{"compound": "RuNiAl2", "space_group": "P4/mmm", "method": "DFT-PBEsol", "bulk modulus B [GPa]": 192}
{"compound": "InTe", "space_group": "Fm-3m", "method": "MACE-MPA-0 (machine-learned potential)", "average volume per atom [Å³ per atom]": 31.2, "lab value": "volume = 29.22 Å³/atom (diffraction)"}